First-principles data

formula, symmetry, case, theory, remark, result, experiment
NbScO4, Cmmm, under +2.4% shear between [100] and [001], PBEsol, -, calculated band gap 2.13 eV, "unstrained NbScO4 (monoclinic wolframite-type, P2/c): band gap = 4.8 eV (powder, UV-vis diffuse reflectance)"
NbZr2HfO8, P-4m2, [100] axis strained uniaxially by +1%, MACE-MPA-0 (machine-learned potential), -, volume 11.4 Å³ per atom, -
ZnCoCs6Cl10, I-42m, pressure: 3 GPa, PBEsol, -, largest spin moment on one atom 2.286 μB, -
Ga6P5As, C222, -, PBEsol, -, volume 20.5 Å³ per atom, -
InPdK, F-43m, pressure: 1.5 GPa, LDA, -, density of states within about 0.2 eV of the Fermi level 0.488 states/eV per atom; mean Fermi velocity 5.476 10⁵ m/s, -
NbZrSr2O6, P4/mmm, -, r2SCAN, -, volume 13.7 Å³ per atom, -
Fe2CoPd, P4/mmm, -, SevenNet-l3i5 (machine-learned potential), doubtful: it relaxed to a cell whose proportions differ from the given one's by over 8%, elastic constant C44 97.91 GPa, -
wurtzite InP, P63mc, -, PET-OMAD-S+D3(BJ) (machine-learned potential), -, volume 24.7 Å³ per atom, InP (F-43m): volume = 25.03 Å³/atom (diffraction)
Ge3Si, P-6m2, +1% uniaxial strain along [0001], r2SCAN, -, "energy relative to the unstrained cell 1.130 meV/atom; uniaxial stress, positive in tension 1.815 GPa", -
PtSn2S5Se, P3m1, -, PET-OMat-S+D3(BJ) (machine-learned potential), -, formation energy -0.48 eV per atom, -
Al7P6As, Cm, -, PBEsol, -, formation energy -0.56 eV per atom, -
AgCr3V4O12, P1, -, PBE+U, -, lattice constant a 6.115 Å; lattice constant b 6.584 Å; lattice constant c 6.585 Å, -